Computed values

Task: estimate the LDA result for Pb$_{2}$Ga$_{2}$Te$_{5}$ (space group P$\bar{3}$m1).
Answer: mean atomic volume 29 Å3/atom

Q: What does MACE-MPA-0 (machine-learned potential) give for ordered Zr$_{0.5}$Hf$_{0.5}$O$_{2}$ (space group C2/m)?
A: The mean atomic volume is 15 Å3/atom.

Q: What does PBEsol give for LaLuAl2O6 (space group I-42m) (-1% biaxial strain in the (001) plane)?
A: The mean atomic volume is 10 Å3/atom.

Task: estimate the PET-OMat-S (machine-learned potential) result for VPtTe4 (space group P2/m) (at 2 GPa).
Answer: mean atomic volume 26 Å3/atom

Q: What does PBE+D3(BJ) give for ordered Sb$_{2}$S$_{1.5}$Te$_{1.5}$ (space group C2/m) (+0.75% equibiaxial strain in (100))?
A: The mean atomic volume is 28 Å3/atom.

Q: What does PET-OMat-S (machine-learned potential) give for ordered Cd$_{0.5}$Zn$_{0.5}$S (space group P3m1) (-0.5% equibiaxial strain in (0001))?
A: The mean atomic volume is 23 Å3/atom.

Task: estimate the SevenNet-0 (machine-learned potential) result for Ag2CuSn (space group Pm) (+1.2% biaxial strain in the (001) plane).
Answer: mean atomic volume 18 Å3/atom

Q: What does PBE+U give for Na6MnO4 (space group P63mc)?
A: The mean atomic volume is 14 Å3/atom.

Q: What does PBE give for Ta$_{2}$Nb$_{2}$CuAgAl$_{10}$ (space group I4/mmm) (+3% equibiaxial strain in (001))?
A: The mean atomic volume is 17 Å3/atom.

Task: estimate the AM05 result for NaSbF6 (space group Fm-3m).
Answer: mean atomic volume 19 Å3/atom
In the lab, NaSbF6 (Fm-3m) shows a volume of 17.13 Å³/atom (diffraction).

Task: estimate the PET-OMat-S (machine-learned potential) result for Ag2GaAlO4 (space group P-6m2).
Answer: mean atomic volume 12 Å3/atom

Task: estimate the PBEsol result for K2BiSbF12 (space group Cmmm) (-1.5% uniaxial strain along [100]).
Answer: mean atomic volume 18 Å3/atom

Task: estimate the rSCAN result for Ge$_{5}$Si (space group P3m1).
Answer: mean atomic volume 22 Å3/atom

Q: What does PBE give for LiNiIn$_{4}$ (space group I4/mcm)?
A: The mean atomic volume is 21 Å3/atom.

Q: What does RPBE give for ordered In$_{0.75}$Al$_{0.25}$N (space group P$\bar{4}$3m)?
A: The mean atomic volume is 15 Å3/atom.

Q: What does LDA give for TaWN$_{2}$ (space group P3m1) (uniaxial strain ∥ [0001]: -1%)?
A: The mean atomic volume is 12 Å3/atom.

Task: estimate the rigid-ion Morse (force field) result for ordered Mg$_{0.5}$Zn$_{0.5}$Al$_{2}$O$_{4}$ (space group F$\bar{4}$3m) (P = 10 GPa).
Answer: mean atomic volume 9 Å3/atom

Task: estimate the PBE result for 10H-ZnS (space group P6$_{3}$mc) (+1.5% equibiaxial strain in (10$\bar{1}$0)).
Answer: mean atomic volume 21 Å3/atom
Measurements on unstrained ZnS (10-layer polytype, P63mc) find a volume of 19.76 Å³/atom (diffraction).

Q: What does PET-OMAD-S (machine-learned potential) give for delta-TiN?
A: The mean atomic volume is 9 Å3/atom.
In the lab, it shows a volume of 9.49 Å³/atom (diffraction).

Task: estimate the SevenNet-0 (machine-learned potential) result for Hf$_{2}$ZrGeO$_{8}$ (space group Pmm2).
Answer: mean atomic volume 11 Å3/atom

Q: What does TPSS give for ellisite (Tl$_{3}$AsS$_{3}$)?
A: The mean atomic volume is 27 Å3/atom.
In experiments on it, the volume is 26.41 Å³/atom (diffraction).

Task: estimate the PBEsol result for orthorhombic ZnGeN$_{2}$ (space group Pna2$_{1}$) (+3% equibiaxial strain in (001)).
Answer: mean atomic volume 12 Å3/atom
Experimentally, unstrained ZnGeN2 (Pna21) has a volume of 11.40 Å³/atom (diffraction).

Q: What does PBE give for Co$_{6}$Hg$_{3}$Al$_{2}$ (space group P6$_{3}$/mcm)?
A: The mean atomic volume is 15 Å3/atom.

Q: What does PBE give for Sc$_{3}$Fe$_{4}$Ge$_{4}$ (space group Immm)?
A: The mean atomic volume is 16 Å3/atom.

Task: estimate the PBE result for MgZn$_{5}$S$_{6}$ (space group Pmm2).
Answer: mean atomic volume 21 Å3/atom

Task: estimate the PBE result for Pt2PdNiSi4 (space group Pm) (+2% uniaxial strain along [001]).
Answer: mean atomic volume 15 Å3/atom

Q: What does PBEsol give for beta-Ge3N4 (space group P63/m) (+1.5% uniaxial strain along [0001])?
A: The mean atomic volume is 13 Å3/atom.

Q: What does r²SCAN+D3(BJ) give for ordered ZnS$_{0.5}$Se$_{0.5}$ (space group P3m1) (P = 3 GPa)?
A: The mean atomic volume is 20 Å3/atom.

Task: estimate the LDA result for Co4PtRuSi6 (space group I-42m).
Answer: mean atomic volume 13 Å3/atom

Q: What does PBE give for cotunnite HfO2 (space group Pnma) (-1.5% biaxial strain in the (100) plane)?
A: The mean atomic volume is 10 Å3/atom.
Experimentally, unstrained HfO2 (P21/c) has a volume of 11.53 Å³/atom (diffraction).

Q: What does revPBE+D3 give for BiSbSe$_{2}$Te (space group R3m) (+1.5% equibiaxial strain in (0001))?
A: The mean atomic volume is 30 Å3/atom.

Q: What does PET-OMAD-S (machine-learned potential) give for Ti$_{4}$C$_{3}$ (space group R$\bar{3}$m) (+1.5% equibiaxial strain in (10$\bar{1}$0))?
A: The mean atomic volume is 13 Å3/atom.